DFT results

formula; space group; case; theory; remark; result; measured
CoFeCrSi; F-43m; -; LDA; -; "density of states within about 0.2 eV of the Fermi level 1.005 states/eV per atom; mean Fermi velocity 1.585 10⁵ m/s; spin polarisation near the Fermi level -31.62 %; largest spin moment on one atom 1.710 μB"; -
ScCsRb2F6; I4/m; -; SevenNet-l3i5 (machine-learned potential); -; formation energy -3.32 eV/atom; -
AlMn6BSb; P-6; spin-polarized, FM; SCAN; -; magnetic moment 1.99 μB/atom; -
MnP-type NiSi; Pnma; -1.2% uniaxial strain along [001]; GFN1-xTB (tight binding); doubtful: it relaxed to a cell whose proportions differ from the given one's by over 8%; volume 13.9 Å³/atom; unstrained NiSi (Pnma): volume 12.15 Å³/atom (diffraction)
NiIr2CoSi4; Pm; -1.5% (001) biaxial strain; GGA-PBE; -; "longest distance from Si to its first shell of neighbours 2.724 Å; strain normal to the (001) plane 1.369 %"; -
Li2SiO3; Cmc21; -; SevenNet-l3i5 (machine-learned potential); -; formation energy -2.54 eV/atom; formation enthalpy -1649.5 kJ/mol (single crystal, 298.15 K)
HfTi3O8; Pmmm; -; GGA-PBEsol; -; formation energy -3.23 eV/atom; -
Al4PAs3; Amm2; -; SevenNet-0 (machine-learned potential); -; bulk modulus 77 GPa; -
SiSn; Cm; -; GGA-PBEsol; -; volume 26.5 Å³/atom; -
orthorhombic tridymite (silicon(IV) oxide); C222_1; +1% strain applied along the [010] axis; HSE06@PBE; -; calculated band gap 7.33 eV; unstrained SiO2 (quartz, P3121): band gap 9.0 eV (approximate)
PtIr; R-3m; -; r²SCAN; -; density of states within about 0.4 eV of the Fermi level 1.182 states/eV per atom; -
Bi2SbTe3; P3m1; -; PBE+D3(BJ); -; formation energy -0.17 eV/atom; -
LiInPCl; R3m; at 4 GPa; LDA (VWN); -; calculated band gap 0.42 eV; -
NbTa2TiC4; P2/m; -; PET-MAD-S 1.6 (machine-learned potential); -; "shear modulus (Hill average) 163.9 GPa; Young's modulus (Hill average) 401.9 GPa; Poisson's ratio (Hill average) 0.226; longitudinal speed of sound in a polycrystal 6.646 km/s; transverse speed of sound in a polycrystal 3.954 km/s; elastic Debye temperature 587.7 K"; -
V5ScSi5; C2/m; -; GGA-PBE; -; "lattice constant a 17.86 Å; lattice constant b 4.931 Å; lattice constant c 7.607 Å; β of the conventional cell 115.2 °"; -
Cr8Zn3MgO16; Cm; -; PBE+U; -; calculated gap between filled and empty bands at the mesh's k-points, which can be wider than the band gap (0 if under 0.1 eV) 2.97 eV; -